Computed values

[PET-OMat-S (machine-learned potential)] La5Ga2 (C2/c) (remark: doubtful: it relaxed to a cell whose proportions differ from the given one's by over 8%): V/N = 32.1 A^3/atom
[PBEsol] AgInTe4 (P-1): V/N = 27.7 A^3/atom
[r2SCAN] Nb3VO8 (Pm): V/N = 12.5 A^3/atom
[MACE-MPA-0 (machine-learned potential)] Ti3Si (Pm-3n): V/N = 15.1 A^3/atom
[r2SCAN] Ti3Ni3Ge2Si (P-62m): V/N = 13.4 A^3/atom
[r2SCAN] VO2 (I4/m): V/N = 11.9 A^3/atom; vs experimental value: VO2 (P21/c): volume 9.84 Å³/atom (diffraction)
[r2SCAN] Pb4SnSeTe4 (I4mm): V/N = 33.7 A^3/atom
[PBEsol] MgAu2Sn (Fm-3m): V/N = 19.0 A^3/atom